| Compound | Symmetry | System | Method | Remark | Result | observed |
|---|---|---|---|---|---|---|
| argyrodite Ag8GeS6 | - | - | AM05 | it relaxed far from the starting structure | lattice constant a 14.932 Å; lattice constant b 7.464 Å; lattice constant c 10.480 Å | a = 15.147, b = 7.47, c = 10.585 Å (298 K, powder XRD, on the paper's own axes) |
| wurtzite beryllium oxide | - | - | r2SCAN+rVV10 | - | lattice constant a 2.687 Å; lattice constant c 4.364 Å | a = 2.698, c = 4.38 Å (hexagonal) |
| monoclinic lithium carbonate | - | - | revPBE+D3 | of the electrons alone, at long wavelengths | refractive index 1.55; birefringence 0.154 | refractive index 1.43 (monoclinic, at 589 nm, lower of two listed values) |
| C15 Rh2Lu | - | - | HSE | - | net moment 0.00 μB per atom | - |
| rhenium tetraboride | P63/mmc | - | rVV10 | - | elastic constant C33 986 GPa; elastic constant C44 164 GPa; elastic constant C66 223 GPa | - |
| barium yttrium zinc oxide (BaY2ZnO5) | Pnma | - | r2SCAN+D3 | - | electronic permittivity 4.20 | - |
| Ba2In2Se5 | Pbca | on the r2SCAN+rVV10 structure | G₀W₀@r2SCAN | - | theoretical least direct gap 2.83 eV | - |
| half-Heusler BiPdGd | - | - | LDA | - | spin moment of Gd 6.93 μB | - |
| praseodymium hexaboride | Pm-3m | - | r2SCANh | - | volume 10.1 Å³ per atom | volume 10.00 Å³/atom (diffraction) |
| intermetallic Co2Al5 | P63/mmc | - | AM05 | - | energy of formation -0.46 eV per atom | formation enthalpy -70 kcal/mol (298 K) |
| bowieite (rhodium(III) sulfide) | - | - | HSE06+D3 | - | theoretical band gap 1.17 eV | band gap 0.8 eV (300 K, thermal activation) |
| zinc-blende cadmium sulphide | - | - | optB86b-vdW | - | energy of formation -0.65 eV per atom | formation enthalpy -147.6 kJ/mol (powder, 298 K, oxide melt drop solution calorimetry) |
| C54-titanium disilicide | - | - | vdW-DF3-opt2 | - | lattice constant a 4.796 Å; lattice constant b 8.240 Å; lattice constant c 8.537 Å | a = 4.8, b = 8.27, c = 8.55 Å (quoted from Rosenkranz and Frommeyer, on the paper's own axes) |
| iron germanide (Fe2Ge3) | P-4c2 | - | AM05 | - | lattice constant a 5.459 Å; lattice constant c 8.815 Å | a = 5.585, c = 8.94 Å |
| zincblende magnesium sulfide | - | - | r2SCAN+rVV10 | - | energy of formation -1.64 eV per atom | MgS (Fm-3m): formation enthalpy -334 kJ/mol (293 K) |
| vanadium(III) oxychloride | Pmmn | - | GGA-PBE | in its own antiferromagnetic order | net moment 0.00 μB per atom | - |
| thallium(I) telluride | C2/c | - | GGA-PBEsol | - | energy of formation -0.24 eV per atom | formation enthalpy -80.3 kJ/mol (298 K) |
| yttrium molybdenum oxide (Y2Mo4O15) | P21/c | - | vdW-DF-cx | - | energy of formation -2.48 eV per atom | - |
| tantalum tetrachloride | C2/m | - | r²SCAN | - | cohesive energy 4.16 eV per atom | - |
| tetragonal strontium molybdate | - | - | HSEsol | - | energy of formation -2.62 eV per atom | formation enthalpy -1559 kJ/mol (tetragonal) |
| intermetallic CeIn3 | Pm-3m | - | r²SCAN | - | energy of formation -0.55 eV per atom | formation enthalpy -47.88 kcal/mol (AuCu3 type, 298 K, DTA) |
| SrLiBO3 | P21/c | - | GGA-PBE | - | theoretical band gap 4.40 eV | SrLiBO3 (P21/c): optical gap 5.81 eV (powder, sol-gel phosphor host, Gd-doped samples studied, diffuse reflectance) |
| potassium blue bronze (Mo10K3O30) | - | - | B3LYP | - | Debye temperature 350 K | K0.30MoO3 (alloy, C2/m): Debye temperature 320 K (calorimetric, low-temperature specific heat) |
| gadolinium iron borate | R32 | cell and ions relaxed in r2SCAN+U | HISS | - | theoretical least direct gap 4.79 eV | - |